Computed values

SnPb₄S₅ [R3̄m] by r2SCAN+rVV10 => calculated band-gap energy 0.4 eV [experiment: Pb0.8Sn0.2S (alloy, Pnma): band gap 1.22 eV (295 K, diffuse reflectance)]
Mg₅TeSe₄ [Immm], (100)-plane biaxial strain: +2%, cell clamped out of plane by HSE06 => calculated minimum direct band gap 1.500 eV, hole conductivity effective mass (directional harmonic mean) 0.421 m_0, E_strained − E_unstrained 7.665 meV/atom, avg. in-plane stress (+ = tension) 2.800 GPa
V6SnSb [Pm-3] by SevenNet-0 (machine-learned potential) => polycrystalline longitudinal sound velocity 5.339 km s⁻¹, v_t (polycrystal) 2.494 km s⁻¹, elastic Debye temperature θ_D 337.7 K
C₁₈H₈N₄O₂ [C2/m], at p = 2 GPa by rVV10 => average volume per atom 9 A^3/atom [experiment: C18H8N4O2 (C2/m) at ambient pressure: volume 10.04 Å³/atom (296 K, diffraction)]
Cu₃Ti₂ [I4/mmm] by PBEsol => net magnetic moment μ 0.1 μB per atom
URuGa [P-62m], +2.25% uniaxial strain along [0001], other dimensions held by PBEsol => calculated band-gap energy 0.0 eV [experiment: unstrained URuGa (ZrNiAl type, P-62m): band gap 0 eV (a metal, no gap)]
MgIrSn2 [Cmcm], +3% uniaxial strain along [001] by r2SCAN => DOS within ~0.2 eV of E_F 0.261 states/eV per atom, E_strained − E_unstrained 7.102 meV/atom, uniaxial stress (tension positive) 3.904 GPa
Mo4AlGeC2 [P-6m2], on the lattice of Nb4AlGeC2 by LDA => DOS within ~0.2 eV of E_F 0.613 states/eV per atom
TiGaCu₂S₄ [I4̄] by MACE-MPA-0 (machine-learned potential) => average volume per atom 19 A^3/atom
PtPdV₆ [Pm3̄] by OFR2 => DOS within ~0.2 eV of E_F 1.448 states/eV per atom
antiperovskite AlTi₃N, ε_[001] = +1.2%, uniaxial by r2SCAN-L => average volume per atom 14 A^3/atom
Ru₄VSc₃ [R3̄m], under biaxial strain of +1.5% in the (0001) plane by r2SCAN => cell parameter a 4.511 Å, cell parameter along the c axis 21.47 Å, theoretical density 7.769 g/cm3, mean NN distance 2.595 Å, shortest Ru–neighbor distance in the first coordination shell 2.551 Å, first-shell Ru bond distance (max.) 3.318 Å
S [P21/c], at 2 GPa by B1WC => calculated band-gap energy 3.1 eV [experiment: S (Fddd) at ambient pressure: band gap 2.65 eV (direct)]
Zn₂Pu [P6/mmm] by PBEsol => theoretical density 11.76 g/cm3, mean NN distance 2.732 Å, cell parameter a 4.649 Å, cell parameter along the c axis 2.828 Å, average distance from the Zn site to its 3 nearest neighbors 2.684 Å [experiment: Zn2Pu (Cu2Mg type, Fd-3m): density 10.54 g/cm³ (from X-ray cell)]
Ta₅HfC₃Ge₃ [P3m1] by MACE-MPA-0 (machine-learned potential) => E_f 0.1 eV per atom
Sn₂Mn₃S₂ [R3̄m] by PBEsol => E_f -0.4 eV per atom